| Crystal | Space group | System | Method | Remark | Result | experimental value |
|---|---|---|---|---|---|---|
| NbTlBa2O6 | I4/m, no. 87 | - | r2SCAN meta-GGA | - | volume 15.0 Å³ per atom | - |
| Zr3N | P6322, no. 182 | - | r2SCAN+SOC | - | formation energy per atom -1.05 eV atom⁻¹ | - |
| Li4ZnAs2 | R-3m | - | r2SCAN meta-GGA | - | harmonic mean of the directional hole effective masses 0.572 m_0 | - |
| TiHf2Te6 | P-3m1, no. 164 | - | r2SCAN+rVV10+SOC | - | electronic density of states near the Fermi level (within about 0.2 eV) 0.312 states/eV per atom | - |
| Sn2Ag2Ni | P-6m2, no. 187 | - | PET-OMat-S (machine-learned potential) | - | single-crystal elastic constant C44 30.10 GPa; polycrystalline Poisson's ratio ν (Hill average) 0.327; polycrystalline longitudinal sound velocity 3.838 km s⁻¹; transverse elastic wave velocity in the polycrystal 1.945 km s⁻¹; Debye temperature from elastic wave velocities 240.8 K | - |
| MnAl | Pm-3m | +1.6% biaxial strain in the (110) plane, other dimensions held | optPBE-vdW | without LO-TO splitting | highest-frequency Γ mode without LO–TO splitting 318 1/cm | - |
| tetradymite-type Bi2Te2Se | R-3m, no. 166 | +1.5% uniaxial strain along [1-100] | r2SCAN+D3(BJ) | - | ΔE vs. the undeformed cell 1.326 meV atom⁻¹; applied uniaxial stress (σ > 0 for tension) 0.865 GPa | - |
| Ge3Si5 | R3m | +1.6% uniaxial strain along [0001] | DFT-LDA | - | volume 20.6 Å³ per atom | - |
| CdNa2GeTe2Se2 | C2, no. 5 | on the lattice of Ag2CdGeTe2Se2 | PET-OMAD-S (machine-learned potential) | without LO-TO splitting | highest-frequency Γ mode without LO–TO splitting 284 1/cm | - |
| ZnLa2BaS5 | I4/mcm, no. 140 | - | SG4 | - | volume 23.1 Å³ per atom | volume 24.20 Å³/atom (diffraction) |
| Ti2NiH2 | I4/mmm | - | rev-vdW-DF2 | - | formation energy per atom -0.43 eV atom⁻¹ | - |
| Ga3AlPN3 | Pm | -0.8% uniaxial strain along [100] | HSE06 hybrid DFT | - | calculated lowest direct bandgap 0.792 eV; ΔE vs. the undeformed cell 0.775 meV atom⁻¹; applied uniaxial stress (σ > 0 for tension) -2.366 GPa | - |
| NiRu3Sc2 | R-3m, no. 166 | - | PET-OMat-S (machine-learned potential) | - | bulk elastic modulus 178 GPa | - |
| Ti2In | Cmcm | -1.5% biaxial strain in the (001) plane | DFT (PBEsol) | - | volume 17.5 Å³ per atom | - |
| IrNaK2H6 | Fm-3m, no. 225 | +1.6% biaxial strain in the (110) plane | DFT (PBEsol) | - | ΔE vs. the undeformed cell 1.362 meV atom⁻¹; average in-plane stress (σxx + σyy)/2 (tensile > 0) 1.039 GPa | - |
| Ga6N5As | P31m | - | PET-OMat-S (machine-learned potential) | - | single-crystal elastic constant C44 72.93 GPa; polycrystalline Poisson's ratio ν (Hill average) 0.242; Vickers hardness (empirical model) 12.76 GPa; polycrystalline longitudinal sound velocity 6.518 km s⁻¹; transverse elastic wave velocity in the polycrystal 3.802 km s⁻¹; Debye temperature from elastic wave velocities 529.5 K | - |
| Ga2Zr3Nb | Fmm2, no. 42 | - | MACE-MPA-0 (machine-learned potential) | - | bulk elastic modulus 103 GPa | - |
| CoIrV | P63/mmc, no. 194 | +1.5% biaxial strain in the (0001) plane, other dimensions held | MS2 | - | calculated energy band gap 0.00 eV | - |
| B2 TlMg | Pm-3m, no. 221 | - | DFT (PBEsol) | - | calculated density 8.016 g/cm3; average nearest-neighbor distance ⟨dNN⟩ 3.134 Å; a 3.618 Å; mean bond length between the Mg site and its 8 nearest neighbours 3.134 Å | a = 3.64 Å (CsCl type, 298 K) |
| MgTiZn6 | P4/mmm | - | DFT (PBEsol) | - | single-crystal elastic constant C33 103.0 GPa; single-crystal elastic constant C44 51.61 GPa; polycrystalline Poisson's ratio ν (Hill average) 0.324; polycrystalline longitudinal sound velocity 4.579 km s⁻¹; transverse elastic wave velocity in the polycrystal 2.336 km s⁻¹; Debye temperature from elastic wave velocities 316.6 K | - |
| Au3Ta | Pmmm, no. 47 | - | PBEsol+SOC | - | calculated energy band gap 0.00 eV | - |
| ordered GeS0.4Te0.6 | Cm, no. 8 | - | r2SCAN meta-GGA | - | lowest zone-center optical phonon frequency (negative if imaginary) 38.43 1/cm | - |
| Al3NiCoRu | P4mm, no. 99 | -1% biaxial strain in the (001) plane | r2SCAN meta-GGA | - | calculated energy band gap 0.00 eV | - |
| In3Sc2Ca | P2/m, no. 10 | - | HISS | - | electronic density of states near the Fermi level (within about 0.4 eV) 0.550 states/eV per atom | - |
| Au2Rb5CsBr4 | C2/m, no. 12 | -1.5% biaxial strain in the (001) plane | r2SCAN meta-GGA | - | lowest zone-center optical phonon frequency (negative if imaginary) 33.15 1/cm; average electronic part of the relative permittivity 2.803; orientationally averaged refractive index in the long-wavelength limit 1.674 | - |
| RbLi2OCl | P4/mmm | - | DFT (PBEsol) | - | bulk elastic modulus 33 GPa | - |
| L10 PtV | - | +2% biaxial strain in the (001) plane, other dimensions held | PET-OMat-S (machine-learned potential) | - | lowest zone-center optical phonon frequency (negative if imaginary) 149.8 1/cm | - |
| SrAgSi | P63/mmc | on the lattice of SrCuSi | DFT-LDA | doubtful: the average over energy may be far from the value at the Fermi level itself, and can even change the other way | electronic density of states near the Fermi level (within about 0.2 eV) 0.526 states/eV per atom | - |
| double perovskite MgBa2TeO6 | - | - | rSCAN | - | electron band mass 0.37 m_0 | - |
| FeInB2O6 | R-3, no. 148 | -2% uniaxial strain along [11-20] | MACE-MPA-0 (machine-learned potential) | not the ground state; without LO-TO splitting | highest-frequency Γ mode without LO–TO splitting 1155 1/cm | - |
| ordered NiAl0.5Ga0.5 | P4/mmm, no. 123 | - | DFT (PBEsol) | - | lowest zone-center optical phonon frequency (negative if imaginary) 113.1 1/cm | - |
| strontium triarsenide | C2/m, no. 12 | - | r2SCAN meta-GGA | - | calculated density 4.991 g/cm3; average nearest-neighbor distance ⟨dNN⟩ 2.621 Å; a 11.82 Å; cell parameter along the b axis 7.903 Å; lattice parameter c 4.842 Å; β angle of the conventional unit cell 113.3 deg | a = 9.605, b = 7.665, c = 5.873 Å (X-ray diffraction, on the paper's own axes) |